Task: estimate the MACE-MPA-0 (machine-learned potential) result for Cu<sub>2</sub>GaO<sub>4</sub>Sc (P-6m2) ((2+2) SL).
Answer: volume per atom 12.4 Å³/atom

Task: estimate the GGA-PBEsol result for Al<sub>2</sub>As<sub>2</sub>BInSb<sub>2</sub> (Pmm2).
Answer: volume per atom 24.3 Å³/atom

Q: What does r2SCAN meta-GGA give for 4H-Ag (P6<sub>3</sub>/mmc)?
A: The volume per atom is 17.3 Å³/atom.
When it is measured, the volume is 18.04 Å³/atom (diffraction).

Task: estimate the rigid-ion Morse (force field) result for wurtzite OZn.
Answer: volume per atom 11.6 Å³/atom
In the lab, it shows a volume of 11.90 Å³/atom (293 K, diffraction).

Q: What does GGA-PBE give for AlInN<sub>2</sub> (P3m1)?
A: The volume per atom is 13.2 Å³/atom.

Q: What does rev-vdW-DF2 give for CaF<sub>2</sub>I<sub>2</sub>Sn (P4mm)?
A: The volume per atom is 24.8 Å³/atom.

Q: What does optB88-vdW give for CFY<sub>2</sub> (R-3m)?
A: The volume per atom is 16.2 Å³/atom.

Q: What does AM05 give for CoNiTe4 (P-3m1) (1 + 1 superlattice)?
A: The volume per atom is 22.3 Å³/atom.